* Sc3InN4 in P-43m: GGA-PBE energy of formation -1.20 eV/atom
* Cs2Pt3S2Se2 in Fmm2: LAK calculated smallest direct gap 1.877 eV
* W4S5Se3 in P1: LAK (remark: doubtful: it includes the strain energy of another functional's geometry) energy of formation -0.71 eV/atom
* zinc monoxide, +2% uniaxial strain along [1-100]: Tersoff (force field) volume 11.8 Å³/atom; vs expt.: unstrained ZnO (P63mc): volume 11.80 Å³/atom (diffraction)
* Mn3SnN in Pm-3m: revPBE density of states within about 0.2 eV of the Fermi level 0.783 states/eV per atom, spin polarisation near the Fermi level -13.89 %, largest spin moment on one atom 0.869 μB; vs expt.: Mn3SnN (T1 tetragonal (c/a > 1)): ordered moment 3.5 μB (for Mn, Mn(III) site, approximate, preliminary data, neutron diffraction)
* Ti2RuCu in P4mm: GGA-PBE density of states within about 0.2 eV of the Fermi level 0.917 states/eV per atom, mean Fermi velocity 2.768 10⁵ m/s
* ScCu2PS2 in I4/mmm, -3% uniaxial strain along [100]: PET-OMAD-S (machine-learned potential) volume 17.5 Å³/atom
* SnMoS2Se2 in P3m1: PET-OMAD-S (machine-learned potential) (remark: doubtful: it includes the strain energy of another functional's geometry) energy of formation -0.39 eV/atom
* nickel monoaluminide in Pm-3m, on the lattice of PdAl: r²SCAN density of states within about 0.2 eV of the Fermi level 0.483 states/eV per atom, mean Fermi velocity 6.802 10⁵ m/s, largest spin moment on one atom 0.000 μB
* Sn3GeO8 in C2/m, +2% biaxial strain in the (001) plane: GGA-PBE mean electron mass 0.15 m_e
* Sn2NF4I in Pmmm: GGA-PBEsol volume 22.7 Å³/atom
* Ruddlesden-Popper Sr3Fe2O6 in I4/mmm: r²SCAN largest spin moment on one atom 3.870 μB
* β-gallium sesquioxide, +4.5% biaxial strain in the (001) plane, other dimensions held: MACE-MPA-0+D3(BJ) (machine-learned potential) energy relative to the unstrained cell 46.37 meV/atom, mean in-plane stress, positive in tension 14.09 GPa
* Zr2TiN3 in P-3m1, -1.5% biaxial strain in the (0001) plane, other dimensions held: GGA-PBEsol mean distance to the nearest neighbour 2.185 Å, shortest distance from Ti to its first shell of neighbours 2.134 Å, longest distance from Ti to its first shell of neighbours 2.134 Å
* GeZn2O3 in C2: MACE-MPA-0 (machine-learned potential) (remark: without LO-TO splitting) top optical phonon 600 cm-1
* TaW3 in Cmmm: LAK density of states within about 0.2 eV of the Fermi level 0.368 states/eV per atom, mean Fermi velocity 6.958 10⁵ m/s
* Ag2PbSi in P6_3/mmc: GGA-PBEsol density of states within about 0.2 eV of the Fermi level 0.344 states/eV per atom
* SmRuSi in P4/nmm, +1.6% biaxial strain in the (001) plane: LDA (VWN) density of states within about 0.2 eV of the Fermi level 4.459 states/eV per atom, spin polarisation near the Fermi level 92.55 %, largest spin moment on one atom 5.639 μB
* B2 ZrRu, at 20 GPa: PET-OMAD-S (machine-learned potential) (remark: without LO-TO splitting) top optical phonon 225 cm-1
* CrSBr, sheet: PW91 ionization energy 5.94 eV
* Cu3Se2Te in P3m1, +3% biaxial strain in the (0001) plane, other dimensions held: GGA-PBEsol density of states within about 0.4 eV of the Fermi level 0.363 states/eV per atom, energy relative to the unstrained cell 14.61 meV/atom
* zirconium disulphide, free-standing 2D crystal: LDA electron affinity 5.54 eV
* CaCdZn2O4 in Amm2, +1.5% biaxial strain in the (010) plane: GGA-PBEsol mean electron mass 0.20 m_e
* cubic CsCdCl3 in Pm-3m: PBEsol+D3 shear modulus (Hill average) 18.72 GPa, Young's modulus (Hill average) 48.50 GPa, elastic constant C11 73.35 GPa, elastic constant C12 22.59 GPa, elastic constant C44 15.24 GPa
* HfSi7C8 in Pm: r²SCAN mean electron mass 0.60 m_e
* caesium hexafluorogermanate in Fm-3m: PET-MAD-S 1.6 (machine-learned potential) volume 20.1 Å³/atom; vs expt.: volume 20.18 Å³/atom (diffraction)
* ScYAl2O6 in I-42m: LDA hole mass (harmonic mean over directions) 1.032 m_e
* HfZrCN in R3m, +1% biaxial strain in the (0001) plane: PW91 density of states within about 0.2 eV of the Fermi level 0.246 states/eV per atom, mean Fermi velocity 8.322 10⁵ m/s
* WMoS2Se2 in P-6m2: HSEsol calculated smallest direct gap 1.683 eV; vs expt.: WMoS2Se2 (alloy, P63/mmc): optical gap 1.74 eV (nanostructure, UV-Vis absorbance)
* AlGa2N3 in Cmc2_1, +3.6% uniaxial strain along [010]: GGA-PBEsol (remark: without LO-TO splitting) top optical phonon 685 cm-1
* gallium monosulfide, free-standing 2D crystal, on the lattice of GaSe: r²SCAN+D3(BJ) ionization energy 6.29 eV
* half-Heusler TiPtGe: r²SCANh calculated smallest direct gap 2.498 eV